Task: estimate the DD-r2SCANH result for K2In2SiGe3O12 [#1].
Answer: theoretical band gap E_g 6.4 eV

Task: estimate the TM result for MoPt2-type VPt2 [#71].
Answer: theoretical band gap E_g 0.0 eV

Task: estimate the HSE result for InGa3As2Sb2 [#38].
Answer: theoretical band gap E_g 0.2 eV

Task: estimate the GW (G0W0 from r2SCAN) result for AgLi2LaP2 [#164] (uniaxially strained by +3% along [0001]).
Answer: theoretical band gap E_g 0.6 eV

Q: What does HSE give for TaNbVN3 [P-6]?
A: The theoretical band gap E_g is 0.0 eV.

Q: What does GW (G0W0 from HSE06) give for SrClI [#129] (at the lattice parameters of SrBrI)?
A: The theoretical band gap E_g is 6.1 eV.

Q: What does HISS give for palmierite-type Ba3Nb2O8 (under biaxial strain of -2.4% in the (0001) plane)?
A: The theoretical band gap E_g is 7.0 eV.

Q: What does HISS give for NaAgF2 [#11] (remark: doubtful)?
A: The theoretical band gap E_g is 3.6 eV.

Task: estimate the HSE12s result for Li4HfS4 [#121].
Answer: theoretical band gap E_g 4.2 eV

Q: What does HSE give for kesterite-type CZTS (uniaxially strained by +3% along [001])?
A: The theoretical band gap E_g is 1.4 eV.

Task: estimate the HSE result for NbPd2 [#71] (under biaxial strain of -1% in the (100) plane).
Answer: theoretical band gap E_g 0.0 eV

Task: estimate the HSE result for CuZn2GaTe4 [#121].
Answer: theoretical band gap E_g 1.7 eV

Task: estimate the r²SCAN result for Sn5S2Se3 [I4/mmm] (on the lattice of Pb5S2Se3) (remark: doubtful: the gap is so narrow that the bands may be crossed or inverted).
Answer: theoretical band gap E_g 0.1 eV

Q: What does PBEsol+D3 give for gallium phosphate [#82] (uniaxially strained by +1.5% along [110])?
A: The theoretical band gap E_g is 4.6 eV.
In experiments on unstrained GaPO4 (P3121), the band gap is 7.1 eV.

Task: estimate the HSE06+D3(BJ) result for ZnCl2 [P42/nmc].
Answer: theoretical band gap E_g 5.4 eV

Task: estimate the WC result for Be2SSe [#115] (uniaxially strained by +0.8% along [110]).
Answer: theoretical band gap E_g 2.4 eV

Q: What does HSE give for BaSr2S3 [#164]?
A: The theoretical band gap E_g is 3.3 eV.

Task: estimate the HSE result for Ti6Nb4CoPd [#139] (under biaxial strain of +1% in the (110) plane).
Answer: theoretical band gap E_g 0.0 eV

Task: estimate the mBEEF result for V2CoSi2 [#71].
Answer: theoretical band gap E_g 0.0 eV

Q: What does HSE give for Hf3SnO8 [#215]?
A: The theoretical band gap E_g is 5.9 eV.

Q: What does HISS give for Mg2KInS4 [#121]?
A: The theoretical band gap E_g is 3.9 eV.

Q: What does HSE12s give for YAu2Cd [#225]?
A: The theoretical band gap E_g is 0.0 eV.

Q: What does HSE give for Fe2Al [#139] (remark: doubtful: it relaxed to a cell whose proportions differ from the given one's by over 8%)?
A: The theoretical band gap E_g is 0.0 eV.

Q: What does GAM give for inverse perovskite Sr3NSb?
A: The theoretical band gap E_g is 0.0 eV.
In experiments on it, the optical gap is 1.15 eV (at an unstated temperature, by diffuse reflectance, on a powder).